Crystal, Space group, System, Theory, Remark, Result, measured
SnSiGe2, R-3m, +0.75% biaxial strain in the (0001) plane, GFN1-xTB (tight binding), -, average volume per atom 25.9 Å3/atom, -
ordered SnS₁.₇₅Se₀.₂₅, P3m1, -, r2SCAN+D3(BJ), -, directionally averaged hole effective mass (harmonic mean) 0.563 m_e, -
LaNO₂Ti, I2₁2₁2₁, -, r²SCAN, doubtful, directionally averaged hole effective mass (harmonic mean) 0.929 m_e, -
Nb₂W, Fmmm, lattice fixed to that of WMo₂, GGA-PBEsol, without LO-TO splitting, highest Γ-point phonon frequency 251 cm⁻¹, -
ScAlO₃ (scandium orthoaluminate), R3, "R3 ordering, 50% unlike pairs", GGA-PBEsol, -, ΔEf -3.31 eV/atom, -
rocksalt caesium fluoride, -, "+3% biaxial strain in (001), no Poisson relaxation", GGA-PBE, -, lowest Γ-point phonon frequency excluding acoustic modes (imaginary reported as negative) 71.09 cm⁻¹, -
Al₂CuNi, P4/mmm, -4.5% isotropic strain within the (110) plane, GGA-PBE, -, relative change in the (110) interplanar spacing 3.228 %, -
anatase-type tin(IV) oxide, -, +2% strain applied along the [001] axis, DFT-LDA, -, energy difference ΔE with respect to the unstrained lattice 2.059 meV/atom; applied uniaxial stress (σ > 0 for tension) 2.646 GPa, -
NbO₄Zr, P4/nbm, -, GGA-PBE, -, density 6.094 g/cm^3; average nearest-neighbour interatomic distance 2.015 Å; a-axis length 5.156 Å; c lattice constant 5.087 Å; average distance from the Nb site to its 4 nearest neighbors 1.974 Å, -
GaAlN2, P3m1, +1% uniaxial strain along [0001], DFT-LDA, -, average volume per atom 10.8 Å3/atom, -
ordered Si₀.₅Ge₀.₅, Pmma, -, GGA-PBEsol, without LO-TO splitting, highest Γ-point phonon frequency 479 cm⁻¹, "Si0.5Ge0.5 (diamond-type random alloy, Fd-3m): highest zone-centre phonon 490 cm⁻¹ (film, 300 K, Raman scattering)"
AlCu₂InO₄, P3̄m1, -, HSE, -, calculated Eg 2.09 eV, -